First-principles data

According to DFT-r2SCAN, PtCuAl [Pnma] has a ΔHf of -0.70 eV atom⁻¹.
At the DFT-HSE06 level, Sr₃CdBr₈ [R-3m] shows a calculated energy gap of 3.77 eV.
At the r²SCAN+U+rVV10 level, CoPtI₄ [P4₂/mcm] shows a largest local moment of 2.56 Bohr magnetons, a μ_0M_s of 0.00 T and an energy change from FM to the most stable non-FM ordering of -2.3 meV per magnetic atom.
At the r²SCAN, from the elastic constants level, GdGaAl [P-6m2] shows a polycrystalline longitudinal sound velocity of 4.72 km/s, a vt (polycrystal) of 2.88 km/s and a Debye temperature θD calculated from elastic constants of 334 K.
At the r²SCAN+U level, MnVF₆ [P-1] shows a largest local moment of 4.18 Bohr magnetons, a μ_0M_s of 0.66 T and an energy change from FM to the most stable non-FM ordering of 1 meV per magnetic atom.
At the r²SCAN+U+rVV10 level, CoVI5 [P-1] shows a cell volume per atom of 33.5 Å^3/atom.
At the DFT-PBE level, Ti₃Ni₃GaSi₂ [P-62m] shows a theoretical density of 6.06 g cm⁻³, a decomposition energy ΔEd (compound minus competing phases) of 36 meV/atom, a cohesive energy (E_coh) of 5.37 eV atom⁻¹ and a DOS at the Fermi level of 0.70 per eV per atom.
At the DFT-r2SCAN level, Rb₂Au₃Tl [Pmma] shows a calculated energy gap of 0.00 eV.
At the r²SCAN+U level, Ni2B6O11 [P3121] (substrate: Ni(111)) shows an epitaxial strain on Ni(111) (best simple match) of 0.0 %, an ε_misfit on Ni(111) (best match with symmetry retained) of 0.0 %, a lattice mismatch strain with Ni(111) for the best simple match that retains symmetry of 0.0 % and a minimal coincident interface area (MCIA) with Ni(111) at 2% tolerance of 16 Å².
At the DFT-HSE06 level, Mg₃OsH₆ [Cmc2₁] shows a calculated Eg^dir of 2.92 eV.
In the lab, MnCuAs (Pnma) shows an ordered moment of 4.3 μB (for Mn, give or take 0.2, at 6 K, by neutron diffraction, on a single crystal of Cu₀.₉₈Mn₀.₉₆As). According to DFT-r2SCAN, copper manganese arsenide [Pnma] has a largest local moment of 4.03 Bohr magnetons, a μ_0M_s of 0.00 T and an energy change from FM to the most stable non-FM ordering of -242 meV per magnetic atom.
According to DFT-r2SCAN, LaNi₂Al₅ [Immm] has a ΔHf of -0.64 eV atom⁻¹.
Measurements on CrTaO4 (alloy, P42/mnm) find a shear modulus of 107 GPa and a Young's modulus of 268 GPa. According to DFT-PBE, CrTaO4 [I41md] has a shear modulus μ of 104.8 GPa and a Young's modulus E of 270 GPa.
According to DFT-r2SCAN, Y₂Ru₃Si [P6₃/mmc] has a ΔHf of -0.52 eV atom⁻¹.
According to r²SCAN with spin-orbit coupling, MgHg₃Se₄ [I-42m] has an E_inv (r2SCAN, negative for inverted bands) of 0.26 eV.
At the r²SCAN+rVV10 level, Co₃CrO₄(OH)₄ [Pm] shows a theoretical density of 5.35 g cm⁻³, a decomposition energy ΔEd (compound minus competing phases) of 10 meV/atom and a cohesive energy (E_coh) of 4.63 eV atom⁻¹.